DFT results

We ran BEEF-vdW on the Ir-Zn compound Ir2Zn3 (space group P-3m1, No. 164) and found that its frequency of the lowest Γ-point optical mode (negative values denote imaginary frequencies) is 76.35 1/cm.
When Co2LaSiGe (space group I4mm, No. 107) is calculated with r²SCAN, the volume is 16.5 A^3/atom.
When the Mn-Fe compound MnFe (space group P-6m2, No. 187) is calculated with r²SCAN, the bulk modulus K is 317 GPa.
We ran optB88-vdW on La2Ag2SiGa (space group P3m1, No. 156) (remark: doubtful: it includes the strain energy of another functional's geometry) and found that its formation enthalpy is -0.47 eV atom⁻¹.
When aluminium orthophosphate (AlPO4) (space group Cmmm, No. 65) is calculated with PBEsol+D3, the volume is 8.1 A^3/atom. In experiments on AlPO4 (P3121), the volume is 12.86 Å³/atom (diffraction).
We ran MACE-MPA-0+D3(BJ) (machine-learned potential) on NaLiH6PtO6 (space group P3, No. 143) and found that its volume is 8.3 A^3/atom.
We ran SOGGA on Sr5BaSSe3Te2 (space group Cm, No. 8) and found that its theoretical band-gap energy is 1.56 eV.
We ran r²SCAN+rVV10 on TiSnTe4 (titanium tin telluride) (space group P3m1, No. 156) ((0001)-plane biaxial strain: +0.75%) and found that its out-of-plane strain ε_⊥ for the (0001) orientation is -1.013 %.
When ordered GaP0.5As0.25Sb0.25 (space group I-4, No. 82) is calculated with DFT-LDA, the conduction-band effective mass is 0.07 m0.
When the Sr-Y-Al compound SrYAl4 (space group F-43m, No. 216) ((110)-plane biaxial strain: +1%) is calculated with HSE, the volume is 22.1 A^3/atom.
We ran HSE06+D3(BJ) on ordered SnSSe0.5Te0.5 (space group P3m1, No. 156) (+1% uniaxial strain parallel to [1-100]) and found that its volume is 24.4 A^3/atom.
When CuCNTe (space group R3m, No. 160) is calculated with r²SCAN (remark: without LO-TO splitting), the highest optical phonon frequency at Γ is 2209 1/cm.
We ran mBEEF on CdTi4SnC2 (cadmium titanium tin carbide) (space group P-6m2, No. 187) and found that its near-Fermi-level density of states (DOS, window half-width ≈ 0.2 eV) is 0.355 states/eV per atom.
When BaLa2TiO6 (barium lanthanum titanium oxide) (space group R3, No. 146) is calculated with MACE-MPA-0+D3(BJ) (machine-learned potential), the elastic constant C44 is 29.68 GPa, the Poisson's ratio (Hill) is 0.345, the longitudinal wave speed c_L in a polycrystal is 5.077 km s⁻¹, the shear sound speed (polycrystalline) is 2.469 km s⁻¹ and the Debye temperature from elastic constants is 326.6 K.
When the Mg-Hf-Zr-In compound Mg6Hf2ZrIn3 (space group C2/m, No. 12) (P = 6 GPa) is calculated with GGA-PBEsol (remark: without LO-TO splitting), the highest optical phonon frequency at Γ is 321 1/cm.
When the Sr-Au-Sn compound SrAu2Sn2 (space group I4/mmm, No. 139) is calculated with optPBE-vdW (remark: without LO-TO splitting), the highest optical phonon frequency at Γ is 130 1/cm.
We ran MACE-MPA-0 (machine-learned potential) on SrPb4S5 (strontium lead sulfide) (space group Immm, No. 71) and found that its volume is 27.4 A^3/atom.
When ordered Hg0.8Zn0.2S0.2Te0.8 (space group Cm, No. 8) is calculated with r²SCAN, the volume is 31.9 A^3/atom.
We ran HSE on ZrNbIn (space group I4mm) and found that its frequency of the lowest Γ-point optical mode (negative values denote imaginary frequencies) is 159.5 1/cm.
We ran r²SCAN+D4 on rocksalt magnesium selenide (space group Fm-3m, No. 225) and found that its static k value is 16.3.
When the Ti-Co-Cu-Ag compound Ti6Co4CuAg (space group I4/mmm, No. 139) is calculated with optPBE-vdW, the near-Fermi-level density of states (DOS, window half-width ≈ 0.4 eV) is 1.188 states/eV per atom, the spin polarization P close to the Fermi level is 16.65 %, the maximum atom-resolved spin moment is 0.718 μB and the Ti3Co2Cu–Ti3Co2Ag mixing energy (P4/mmm endmembers as reference) is 16.26 meV per atom.
We ran r²SCAN+SOC on Nb2Mo (space group I4/mmm) and found that its near-Fermi-level density of states (DOS, window half-width ≈ 0.2 eV) is 0.879 states/eV per atom and its mean Fermi speed is 5.425 10⁵ m/s.
When ordered ZrIn0.5Al0.5 (space group P4/mmm, No. 123) is calculated with HISS, the bulk modulus K is 107 GPa.
When the Ca-Zn-Ru compound Ca2ZnRu2 (space group C2/m, No. 12) is calculated with HISS, the volume is 20.8 A^3/atom.